{"formula": "TiMo2Cr", "sg": "P4/mmm", "xc": "DFT-PBEsol", "electronic density of states near the Fermi level (within about 0.2 eV) [states/eV per atom]": 0.760, "mean Fermi velocity ⟨vF⟩ [10⁵ m/s]": 5.231, "isotropic shear modulus μ (Hill approximation) [GPa]": 80.96, "isotropic Young's modulus in the Voigt–Reuss–Hill (VRH) scheme [GPa]": 216.9, "stiffness matrix element C11 [GPa]": 376.7, "stiffness matrix element C12 [GPa]": 166.4}
{"formula": "WPd3", "sg": "I4/mmm", "case": "+2% uniaxial strain along [110]", "xc": "PET-OMAD-S (machine-learned potential)", "lowest optical-branch frequency at the BZ center (negative for an imaginary mode) [cm⁻¹]": 115.3}
{"formula": "PdTl2Cl3Br", "sg": "Amm2", "xc": "DFT-r2SCAN", "static relative permittivity": 11.7}
{"formula": "copper silver sulfide (AgCuS)", "sg": "P63/mmc", "case": "lattice parameters set to NaCuS values", "xc": "DFT-r2SCAN", "lowest optical-branch frequency at the BZ center (negative for an imaginary mode) [cm⁻¹]": -39.80}
{"formula": "Nb3W", "sg": "Pm-3n", "xc": "r²SCAN+SOC", "electronic density of states near the Fermi level (within about 0.4 eV) [states/eV per atom]": 1.131}
{"formula": "barium phosphide BaP", "sg": "P-62m", "xc": "DFT-PBEsol", "remark": "without LO-TO splitting", "highest-frequency Γ mode without LO–TO splitting [cm⁻¹]": 436}
{"formula": "LiNaKAsS4", "sg": "I-4", "xc": "PET-MAD-S 1.6 (machine-learned potential)", "incompressibility [GPa]": 28}
{"formula": "NaTlSe2", "sg": "P-6m2", "xc": "MACE-MPA-0 (machine-learned potential)", "isotropic shear modulus μ (Hill approximation) [GPa]": 7.40, "isotropic Young's modulus in the Voigt–Reuss–Hill (VRH) scheme [GPa]": 19.94, "stiffness matrix element C11 [GPa]": 29.74, "stiffness matrix element C12 [GPa]": 20.00, "stiffness matrix element C13 [GPa]": 12.36, "stiffness matrix element C33 [GPa]": 47.31}
{"formula": "sodium lanthanum bismuth oxide NaLaBi2O6", "sg": "R3", "xc": "DFT-PBEsol", "remark": "doubtful", "average high-frequency dielectric constant": 8.290, "directionally averaged long-wavelength refractive index": 2.879}
{"formula": "Cs4AuHCl2", "sg": "P2/m", "case": "+0.5% uniaxial strain along [010]", "xc": "DFT-PBEsol", "calculated minimum direct band gap [eV]": 2.351}
{"formula": "MoIrAl intermetallic", "sg": "Imma", "xc": "DFT-r2SCAN", "calculated bandgap [eV]": 0.00}
{"formula": "MgGaPd2", "sg": "Fm-3m", "xc": "DFT-HSE06", "calculated bandgap [eV]": 0.00}
{"formula": "titanium oxide Ti3O4", "sg": "I4/mmm", "xc": "DFT (LDA)", "electronic density of states near the Fermi level (within about 0.2 eV) [states/eV per atom]": 0.320}
{"formula": "manganese(II) hexafluorotitanate (MnTiF6)", "sg": "R-3", "xc": "rev-vdW-DF2", "maximum spin magnetic moment on a single atom [μ_B]": 4.492}
{"formula": "BaSi3In", "sg": "Fmm2", "xc": "DFT-PBEsol", "atomic volume [A^3/atom]": 22.4}
{"formula": "copper zinc arsenide CuZnAs", "sg": "P63mc", "xc": "DFT-r2SCAN", "remark": "without LO-TO splitting", "highest-frequency Γ mode without LO–TO splitting [cm⁻¹]": 234}
{"formula": "NiAuBi3 intermetallic", "sg": "P21/m", "case": "+2.25% shear, axes [010] and [001]", "xc": "DFT-HSE06", "calculated bandgap [eV]": 0.00}
{"formula": "full-Heusler Mn2VSi", "case": "at 7.5 GPa", "xc": "PET-OMat-S (machine-learned potential)", "atomic volume [A^3/atom]": 11.0}
{"formula": "Sr2OTe", "sg": "P4/nmm", "xc": "DFT-PBEsol", "heat of formation [eV per atom]": -2.28}
{"formula": "V2Pd intermetallic", "sg": "Fd-3m", "xc": "DFT-PBEsol", "heat of formation [eV per atom]": -0.09}
{"formula": "InHfZn intermetallic", "sg": "I4mm", "xc": "DFT (LDA)", "calculated bandgap [eV]": 0.00}
{"formula": "SrBa2SO6", "sg": "Fm-3m", "xc": "DFT-HSE06", "calculated bandgap [eV]": 5.55}
{"formula": "magnesium platinum germanide Mg3Pt3Ge", "sg": "R-3m", "case": "lattice parameters set to Mg3Rh3Ge values", "xc": "mBEEF", "electronic density of states near the Fermi level (within about 0.2 eV) [states/eV per atom]": 0.371}
{"formula": "indium gallium aluminum arsenide InGaAlAs3", "sg": "P63mc", "xc": "DFT-PBEsol", "isotropic shear modulus μ (Hill approximation) [GPa]": 33.74, "isotropic Young's modulus in the Voigt–Reuss–Hill (VRH) scheme [GPa]": 86.16, "stiffness matrix element C11 [GPa]": 113.0, "stiffness matrix element C12 [GPa]": 44.28, "stiffness matrix element C13 [GPa]": 32.18, "stiffness matrix element C33 [GPa]": 136.0}
{"formula": "BaGa intermetallic", "sg": "Cmcm", "xc": "DFT-HSE06", "electronic density of states near the Fermi level (within about 0.2 eV) [states/eV per atom]": 1.013, "mean Fermi velocity ⟨vF⟩ [10⁵ m/s]": 3.085}
{"formula": "hexagonal magnesium boronitride", "case": "at 4 GPa", "xc": "SOGGA", "atomic volume [A^3/atom]": 11.9, "measured": "Mg3BN3 (P63/mmc) at ambient pressure: volume = 12.46 Å³/atom (diffraction)"}
{"formula": "zirconium copper arsenide Zr2CuAs4", "sg": "P-4m2", "xc": "DFT-PBEsol", "incompressibility [GPa]": 121}
{"formula": "strontium molybdenum fluoride SrMoF6", "sg": "R-3", "xc": "TASK", "net spin moment [μB/atom]": 0.25}
{"formula": "calcium cobalt phosphide CaCo2P2", "sg": "I4/mmm", "xc": "PET-OMat-S (machine-learned potential)", "remark": "without LO-TO splitting", "highest-frequency Γ mode without LO–TO splitting [cm⁻¹]": 358}
{"formula": "cadmium mercury zinc selenide CdHgZnSe3", "sg": "Pmm2", "xc": "DFT-PBEsol", "remark": "without LO-TO splitting", "highest-frequency Γ mode without LO–TO splitting [cm⁻¹]": 218}
{"formula": "TaNbMo2 intermetallic", "sg": "Fm-3m", "xc": "SevenNet-l3i5 (machine-learned potential)", "lowest optical-branch frequency at the BZ center (negative for an imaginary mode) [cm⁻¹]": 117.7}
{"formula": "rock-salt CdS", "sg": "Fm-3m", "case": "+1% biaxial strain in the (110) plane, other dimensions held", "xc": "DFT-r2SCAN", "remark": "without LO-TO splitting", "highest-frequency Γ mode without LO–TO splitting [cm⁻¹]": 130, "measured": "CdS (F-43m): highest zone-centre phonon = 246 cm⁻¹ (film, 4.1 nm, 100 K, in situ resonant Raman)"}